At the hybrid DFT (HSE06) level, TeSe4 (space group Cc) shows a calculated direct gap Eg^dir of 1.31 eV. In experiments on Te0.2Se0.8 (alloy, P3121), the band gap is 1.53 eV (film, transmittance and reflectance).
According to DFT (r2SCAN), LiLa12Sn2VO24 (space group R3) has a density of 5.72 g cm⁻³ and an E_coh of 6.43 eV per atom.
According to DFT (r2SCAN), Ti2NS2 (space group P-3m1) has a formation energy of -1.59 eV per atom.
At the r²SCAN+rVV10 level, the (010) facet of Pd4PtIn2Al (space group Pbam) shows a vacuum work function of 4.44 eV.
According to DFT (r2SCAN), Ba2IrO3 (space group Immm) has a density of 8.17 g cm⁻³, an E_compound − E_competing phases of 63 meV atom⁻¹, an E_coh of 5.41 eV per atom and a Fermi-level density of states of 0.27 per eV per atom.
At the r²SCAN, harmonic level, Ti3Cu4Sn4 (space group I-42m) shows a lowest Γ-point optical phonon frequency (r2SCAN, negative if imaginary) of 59 1/cm, a r2SCAN frequency of the highest-lying Γ phonon before the LO-TO correction of 266 1/cm, a lowest cell-doubling phonon frequency (r2SCAN, negative if imaginary) of 37 1/cm, a frequency of the leading phonon instability in r²SCAN (negative, 0 if no mode is unstable) of 0 1/cm, a highest phonon frequency calculated with r2SCAN of 267 1/cm and a first moment of the normalized r2SCAN phonon density of states of 174 1/cm.
At the PBE0 level, dilithium tungstate (space group Fd-3m) shows an average volume per atom of 10.8 Å³ per atom. Experiment gives Li2WO4 (C2/c) a volume of 10.36 Å³/atom (diffraction).
According to r²SCAN+rVV10, v_Ag^{×} in Na7Cu2Ag2TlAs4 (space group P1) has a change in total supercell magnetisation on introducing a vacancy of 0.98 μB.
According to DFT (r2SCAN), NaSn2I5 (space group Cmcm) has a density of 4.16 g cm⁻³, an E_compound − E_competing phases of 39 meV atom⁻¹ and an E_coh of 2.47 eV per atom.
At the r²SCAN+rVV10 level, Ta2S (space group P4/nmm) shows a magnetic moment of 0.00 μB/atom.
According to DFT (r2SCAN), the (11-1) facet of hafnium zirconate (space group P2_1) has a surface energy γ of 1.22 J m-2.
According to DFT (r2SCAN), Er6Cu2Al (space group Immm) has an elastic shear modulus of 30 GPa and an elastic modulus of 76 GPa.
At the hybrid DFT (HSE06) level, ZnInAl4As5Te (space group Pmn2_1) shows a HSE06 hole complexity factor of 1.2, a smallest principal hole effective mass (HSE06) of 0.20 m0, a maximum effective mass of holes over all directions with the HSE06 hybrid functional of 12.57 m0, a min[E_VB1(k) − E_VB2(k)] for the top two valence bands near the VBM (HSE06) of 0.08 eV, an assured Nv*K* for holes (HSE06) of 1.2 and an assured hole DOS mass mdh calculated with the HSE06 hybrid functional of 0.54 m0.
At the evGW0 level, GeSi (space group P3112) shows a calculated band gap of 2.02 eV. In the lab, Si0.5Ge0.5 (alloy, amorphous) shows an optical gap of 1.45 eV (film, hydrogenated a-Si,Ge:H, about 50 at.% Ge, glow discharge, Tauc plot).
At the DFT (r2SCAN) level, RuPt8 (space group P4/nmm) shows a magnetic moment of 0.00 μB/atom.
According to the study of a defect (r²SCAN, against HSE06's band edges, with one trapped carrier's self-interaction removed), Sr on Y's site in Y2Pt2O7 (space group Fd-3m) has a defect formation energy (DFE) with EF at the center of the band gap, under defect-favoring growth conditions of 0.39 eV.
According to hybrid DFT (HSE06), YTa3O9 (space group P21/m) has a calculated band gap of 4.93 eV.
At the DFT (r2SCAN) level, CsK3Lu4Hf4O16 (space group P-1) shows a formation energy of -3.30 eV per atom.
At the r²SCAN+rVV10 level, Mo4SiSe8 (space group F-43m) shows a density of 6.61 g cm⁻³, an E_compound − E_competing phases of 68 meV atom⁻¹ and an E_coh of 4.51 eV per atom.
According to r²SCAN+rVV10, Pr7SBr12 (space group R-3) has a K0 of 27 GPa.
According to DFT (r2SCAN), Ba3SrBi2RhIrO10 (space group C2) has a calculated band gap of 0.59 eV.
At the DFT (r2SCAN) level, Zr2Ge2SbTe (space group Pmma) shows a magnetic moment of 0.00 μB/atom.
At the r²SCAN+rVV10 level, LiDyTe2 (space group R-3m) shows an elastic shear modulus of 23 GPa and an elastic modulus of 57 GPa.
According to DFT (r2SCAN), V14N15 (space group P-6m2) has an average volume per atom of 8.5 Å³ per atom.
At the DFT (r2SCAN) level, LiTaO2 (space group R3m) shows a magnetic moment of 0.00 μB/atom.
At the r²SCANh level, sodium lanthanum titanate (space group Pmn2_1) shows a formation energy of -3.35 eV per atom.
According to r²SCAN+rVV10, Na2Sr3YCuZn4Si5 (space group R3m) has a magnetic moment of 0.00 μB/atom.
According to DFT (r2SCAN), Li2Cu2SiTe3Se (space group Pnma) has a density of 4.94 g cm⁻³, an E_compound − E_competing phases of 62 meV atom⁻¹ and an E_coh of 3.28 eV per atom.
According to hybrid DFT (HSE06), Al8C3N4 (space group R-3m) has a density of 3.11 g cm⁻³ and an E_compound − E_competing phases of 121 meV atom⁻¹. When Al8C3N4 (R-3m) is measured, the density is 3.05 g/cm³.
According to DFT (r2SCAN), Zr3Ta8C7 (space group P-3m1) has a K0 of 256 GPa.
According to DFT (r2SCAN), the (012) facet of FeCoSi (space group Pnma) has a surface energy γ of 1.90 J m-2.
At the DFT (PBEsol) level, TiNi3Zn4 (space group R-3m) shows a K0 of 153 GPa.